* K2LiGaAs2 (Cmce), (110) surface, 9.6 Å film: HISS computed Eg 1.76 eV
* Ir3CuAl4 (P4/mmm), (110) surface, 4.2 Å film: DFT-HSE06 computed Eg 0.00 eV
* TiCoAl (P6₃/mmc, No. 194), (101̄0) slab, 3.6 Å film: DFT-HSE06 computed Eg 0.00 eV
* TiSnS₂Se₂ (Imm2, No. 44): r²SCAN-L computed Eg 0.00 eV
* Zr4PtGa (I422), (100) surface, 6.7 Å film: DFT-HSE06 computed Eg 0.00 eV
* ScAuIn (P6̄2m, No. 189), (101̄0) slab, 17.6 Å film: DFT-HSE06 computed Eg 0.00 eV
* Hf₅Fe₄Ga (P4/mmm, No. 123), (101) slab, 9.2 Å film: DFT-PBEsol (remark: doubtful) computed Eg 0.00 eV
* ZnCN₂ (I4̄2d, No. 122): DFT-HSE06 computed Eg 4.86 eV [lab value: band gap = 4.32 eV (indirect gap)]
* Co₂Pt, film with its surfaces parallel to the (110) planes, about 7 Å thick ({100} on the underlying cubic axes), with Fe for the outermost Co: DFT-HSE06 computed Eg 0.00 eV
* Sc₆PtS₂ (P6̄2m, No. 189): DFT-HSE06 computed Eg 0.00 eV
* KTlCl₄ (I4₁/a, No. 88), (001) slab, 15.1 Å film: DFT-PBEsol computed Eg 2.42 eV
* HgZn₂Te₃ (Imm2, No. 44), (010) slab, 6.6 Å film: DFT-r2SCAN computed Eg 1.49 eV
* MgLaYAg (P4mm, No. 99), (110) slab, 10.6 Å film: DFT-HSE06 computed Eg 0.00 eV
* ordered In₀.₅Ga₀.₅BAs₂ (P1, No. 1), (010) slab, 5.5 Å film: DFT-PBEsol computed Eg 0.00 eV
* Tl₂ZrSe₃ (P2₁/m, No. 11), (010) slab, 4.0 Å film: HSE03 computed Eg 2.40 eV
* 1T-PdSe₂, 2D sheet, 4 layers: DFT (LDA) computed Eg 0.00 eV [lab value: PdSe2 (puckered pentagonal layered, Pbca): optical gap = 0.9 eV (few layers, film, 5 layers, 300 K, optical absorption)]
* MnAl2Ge (Cmcm), (001) surface, 11.8 Å film: DFT-r2SCAN computed Eg 0.00 eV
* Zr₆NbRh₅ (Immm, No. 71), (001) slab, 13.7 Å film: HISS computed Eg 0.00 eV
* BeZnS₂ (Pna2₁, No. 33), (100) slab, 12.4 Å film: DFT-PBEsol computed Eg 3.11 eV
* Ru₂PtAl₃ (Cmmm, No. 65), (100) slab, 8.4 Å film: DFT-HSE06 computed Eg 0.00 eV
* LaAuAl₃Ga₃ (P4mm, No. 99): WC computed Eg 0.00 eV
* Cu₂Sn₃ (R3̄c, No. 167): HISS computed Eg 0.00 eV
* VSe₂ (Cmce, No. 64): HSE06+D3(BJ) (remark: doubtful) computed Eg 0.37 eV
* Sc₃PtZn₃Si₂ (P6̄2m, No. 189): HSE12s computed Eg 0.00 eV
* Ti₅MnRh₄ (P4/mmm, No. 123), (101) slab, 8.7 Å film: DFT-r2SCAN (remark: doubtful) computed Eg 0.00 eV
* K₂TlBr₃ (Immm, No. 71), (001) slab, 13.9 Å film: WC computed Eg 3.48 eV
* FeCoPt (I4mm, No. 107), (110) slab, 3.8 Å film: HSEsol computed Eg 0.00 eV
* Pt₈Sn (I4/mmm, No. 139), (001) slab, 5.9 Å film: DFT-HSE06 computed Eg 0.00 eV
* AgHgSI (P212121): DFT-HSE06 computed Eg 2.55 eV
* Cu2O3 (Fdd2): DFT-HSE06 computed Eg 1.67 eV
* lacunar spinel V4GeSe8 (F-43m), (001) surface, 10.0 Å film: HISS computed Eg 0.00 eV
* Hf2MoPtSi2 (Pmc21), (010) surface, 15.4 Å film: rev-vdW-DF2 computed Eg 0.00 eV